DFT results

| crystal | space group | case | method | remark | result | expt. |
|---|---|---|---|---|---|---|
| MnMoAs2 | Pmn21 | spins up-down-up-down | hybrid DFT (HSE06) | - | largest local magnetic moment (spin contribution) 3.654 μB | - |
| MnS4Y2 | Cmc2_1 | spins ferromagnetic | DFT (r2SCAN) | - | largest local magnetic moment (spin contribution) 4.378 μB | - |
| B2Co3Zn2 | Cmmm | spins alternating (001) planes | DFT-PBEsol | - | largest local magnetic moment (spin contribution) 0.783 μB; energy relative to the ferromagnetically initialized state -3.42 meV per Co atom | - |
| C14H20CuF12N2O2 | P2/c | at 1.5 GPa | DFT (LDA) | - | largest local magnetic moment (spin contribution) 0.498 μB | - |
| CoO6PdSr | P-31m | - | hybrid DFT (HSE06) | - | largest local magnetic moment (spin contribution) 1.217 μB | - |
| BaFeO2H | P4/mmm | spins 120° spiral | hybrid DFT (HSE06) | - | largest local magnetic moment (spin contribution) 4.080 μB | - |
| NdO3V | Pm-3m | - | v2-sregTM | doubtful | largest local magnetic moment (spin contribution) 3.188 μB | - |
| Cs2MnCl5Br | I4mm | spins 120° spiral | HSE12s | - | largest local magnetic moment (spin contribution) 3.567 μB; energy relative to the solution from a ferromagnetic initial guess -3.928 meV per Mn atom | - |
| BaFeLuO6Sr | F-43m | - | PBEsol+U | - | largest local magnetic moment (spin contribution) 2.680 μB | - |
| AgMnTe2Tl | F222 | at 1.5 GPa | DFT-PBEsol | - | largest local magnetic moment (spin contribution) 3.857 μB | - |
| Cs4MoS4 | P-43m | - | DFT-PBEsol | - | largest local magnetic moment (spin contribution) 1.334 μB | - |
| CuMnNaSe2 | Cm | -1.6% biaxial strain in the (001) plane | DFT-PBEsol | - | largest local magnetic moment (spin contribution) 3.777 μB; strain energy 3.302 meV per atom; mean in-plane stress σ∥ (positive = tensile) -1.627 GPa | - |
| NaMnO2 | P2/c | -1.5% uniaxial strain along [001] | DFT (r2SCAN) | - | largest local magnetic moment (spin contribution) 3.614 μB | unstrained NaMnO2 (C2/m): ordered moment 2.92 μB (for Mn) |
| BaFeLa2O6 | R-3 | - | rSCAN | - | largest local magnetic moment (spin contribution) 1.907 μB | - |
| FeHgO | C2/m | spins ferromagnetic | hybrid DFT (HSE06) | - | largest local magnetic moment (spin contribution) 3.503 μB | - |
| Br3RbV | P6_3/mmc | - | DFT-PBEsol | - | largest local magnetic moment (spin contribution) 2.590 μB | ordered moment 1.53 μB (for V, neutron diffraction) |